Calculated properties

Formula  Space group  Case  Method  Remark  Calculated smallest valence-to-conduction band gap at the same k-point [eV]  observed
WMoS3Se  P3m1, #156  under biaxial strain of -1.5% in the (0001) plane  HSE06@PBE  -  2.060  -
wurtzite gallium antimonide  -  -  HSE06@PBE  -  0.672  GaSb (P63mc): band gap = 0.84 eV (nanostructure, monochromated valence EELS onset)
LaBiAl2O6  R32, #155  -  HSE06  -  3.773  -
InAlAsSb  Pmm2, #25  under biaxial strain of -1.5% in the (100) plane  HSE06@PBE  -  0.809  -
tetragonal WO3  P4/ncc  -  PBEsol  -  0.697  WO3 (P21/c): smallest direct gap = 3.5 eV (direct optical gap, photoelectrochemical)
GeBi4Te7  P-3m1, #164  pressure: 2 GPa  HSE06@PBE  doubtful: the step to a band edge, which was taken from another method's bands, may not hold here  0.545  GeBi4Te7 (layered, alternating Bi2Te3 quintuple and GeBi2Te4 septuple layers, PbBi4Te7 type, P-3m1) at ambient pressure: band gap = 0.17 eV (single crystal, 23 K, ARPES)
B4P2AsSb  Pmm2, #25  -1% uniaxial strain parallel to [001]  PBEsol  -  0.707  -
Sr3AlN3  P63/m, #176  -  PBE0@PBE  -  2.143  -
zinc-blende beryllium sulfide  -  -  RPBE  -  6.006  -
In3Ga2P3As2  Imm2, #44  under biaxial strain of +0.75% in the (010) plane  HSE06  -  1.274  -
MgSiO3  R3c  -2.4% uniaxial strain along [1-100], other dimensions held  HSE06@PBE  -  7.896  unstrained MgSiO3 (enstatite, Pbca): band gap = 8.8 eV (300 K, normal-incidence specular reflectance)
lanthanum tantalate (LaTaO4)  P-4m2, #115  lattice parameters set to YTaO4 values  PBE  -  2.025  -